In the lab, unstrained ZnTe (F-43m) shows a volume of 28.22 Å³/atom (diffraction). With RPBE, we obtain for ZnTe [F-43m] (+1% biaxial strain in the (111) plane) an atomic volume of 31.2 Å³/atom. Calculations on trigonal TiRu3Al2 [P-3m1] with PET-OMAD-S (machine-learned potential) yield an atomic volume of 13.5 Å³/atom. In experiments on NiAs (P63/mmc) at ambient pressure, the volume is 14.07 Å³/atom (diffraction). With DFT-LDA, we obtain for niccolite (NiAs) (2 GPa) an atomic volume of 13.5 Å³/atom. As measured, CaCd2As2 (P-3m1) has a volume of 23.99 Å³/atom (diffraction). With GGA-PBEsol, we obtain for trigonal CaCd2As2 [P-3m1] an atomic volume of 23.5 Å³/atom. With DFT-LDA, we obtain for cubic Al4AsN3 [P-43m] an atomic volume of 12.7 Å³/atom. Experiment gives K2Se (Fm-3m) a volume of 37.69 Å³/atom (diffraction). With GGA-PBEsol, we obtain for antifluorite K2Se [Fm-3m] an atomic volume of 36.4 Å³/atom. When Li2RhGa (F-43m) is measured, the volume is 13.72 Å³/atom (diffraction). Calculations on cubic Li2RhGa [F-43m] with PET-OMAD-S (machine-learned potential) yield an atomic volume of 12.9 Å³/atom. Calculations on zinc-blende GaSb [F-43m] (-3.6% biaxial strain in the (001) plane) with GGA-PBEsol yield an atomic volume of 27.3 Å³/atom.